BaAl2AgGe in I4mm
functional: DFT (r2SCAN)
average volume per atom: 22.8 Å³/atom

ScGaAl2N4 in P-42m, +1% biaxial strain in the (001) plane
functional: DFT (r2SCAN)
strain along the (001) plane normal: -1.226 %

NiWO4 in P2/c, -1.5% biaxial strain in the (100) plane
functional: DFT (PBEsol)
remark: not the ground state
net spin moment: 0.33 μB/atom

C40 titanium disilicide
functional: HISS
average volume per atom: 13.7 Å³/atom
experiment: TiSi2 (Fddd): volume 14.14 Å³/atom (diffraction)

BaSrTe2 in R-3m
functional: PET-MAD-S 1.6 (machine-learned potential)
E_f: -2.12 eV/atom

cubic antiperovskite Sr3SnO, [001] axis strained uniaxially by -1.6%
functional: SCAN
ΔE vs. the undeformed cell: 2.514 meV per atom
uniaxial stress (tension positive): -1.596 GPa

La2Sc2Ge2N in I4/mmm
functional: DFT (r2SCAN)
ρ(300 K): 171.8 uOhm cm

Hf6N2O in P-31m
functional: SevenNet-0 (machine-learned potential)
B0: 182 GPa

AcSBr in P4/nmm, [001] axis strained uniaxially by -1.2%
functional: DFT (PBEsol)
static dielectric constant: 12.2

Au2CdGeSe2Te2 in C2
functional: DFT-LDA
average volume per atom: 25.9 Å³/atom

YGaSe3 in R3m
functional: rev-vdW-DF2
average volume per atom: 26.3 Å³/atom

Y2AlAg in Fm-3m
functional: optPBE-vdW
D(E) averaged from about 0.2 eV below to about 0.2 eV above EF: 0.809 states/eV per atom
mean Fermi velocity ⟨vF⟩: 2.521 10⁵ m/s